Calculated properties

At the r2SCAN meta-GGA level, Al₂LaLuO₆ (space group Fm3̄m) shows a hole conductivity effective mass (directional harmonic mean) of 0.796 m0.
At the r2SCAN+rVV10 level, Cl₂MnS₄Sc₂ (space group I4/mmm) (remark: doubtful: the average over energy may be far from the value at the Fermi level itself, and can even change the other way) shows a spin polarisation of the electronic states near the Fermi level of 98.45 %.
At the HSE06@PBE level, Ga2TeSe (space group R3m) (-1.5% biaxial strain in the (0001) plane, other dimensions held) (remark: doubtful: the step to a band edge, which was taken from another method's bands, may not hold here) shows a theoretical bandgap of 0.86 eV. Experiment gives GaTe0.5Se0.5 (alloy, monoclinic, C2/m) a band gap of 1.8 eV (nanostructure, photoluminescence).
At the DFT (PBE) level, CuGe₂Pt (space group Pnnm) shows a volume per atom of 16.9 Å3/atom.
At the DFT (PBE) level, Ba3FeSb3 (space group Cmce) shows a largest atomic spin magnetic moment of 2.960 μ_B.
According to PBE+U, Sr2VFeO5 (space group Fmm2) has a unit-cell parameter a of 7.962 angstrom, a cell length b of 8.114 angstrom and a cell length c of 15.83 angstrom.
At the GW (G0W0 from PBE) level, cubic STO (in the BaTiO₃ lattice) shows a theoretical Eg^dir of 3.480 eV. Experiment gives unstrained SrTiO3 (cubic perovskite, Pm-3m) a smallest direct gap of 3.77 eV (single crystal, 300 K, spectroscopic ellipsometry).
According to rev-vdW-DF2, AlB₂N₃ (space group Cm) has a shortest center-to-vertex distance in the Al coordination polyhedron of 1.837 angstrom and a longest center-to-vertex distance in the Al coordination polyhedron of 1.971 angstrom.